Calculated properties

Crystal  Space group  experimental value  Functional  Average volume per atom [Å³ per atom]
orthorhombic Yb₂TiS₄  Cmmm  -  r2SCAN  22.6
BaZnSb  Immm  -  r2SCAN  32.0
cubic K₂OsTaO₆  Fm3̄m  -  r2SCAN  12.2
tetragonal CaFe₄Ni₈  I4/mmm  -  r2SCAN  12.2
tetragonal KVN₂  I4̄2d  -  r2SCAN  15.9
tetragonal RbMn₂N₂  I4/mmm  -  r2SCAN  16.0
cubic Cs₂CdNiF₆  Fm3̄m  -  r²SCAN+U  16.1
K2Zr(BO3)2  R-3m  volume 12.83 Å³/atom (diffraction)  HSE06  13.1
rhombohedral PbSc₂Se₄  R3̄m  -  r2SCAN  26.4
triclinic Rb₃NaPbO₄  P1̄  -  r2SCAN  21.0
monoclinic ReN₂  P2₁/c  -  r2SCAN  8.9
monoclinic KHPO₃F  P2₁  -  r²SCAN+rVV10  13.4
hexagonal LaCd₂  P6/mmm  -  r2SCAN  26.8
tetragonal SrNi₂Ga₂  I4/mmm  -  r2SCAN  18.2
monoclinic K₂NbO₃(OH)  Cm  -  r2SCAN  13.5
rhombohedral B₂SeS  R3̄m  -  r²SCAN+rVV10  15.0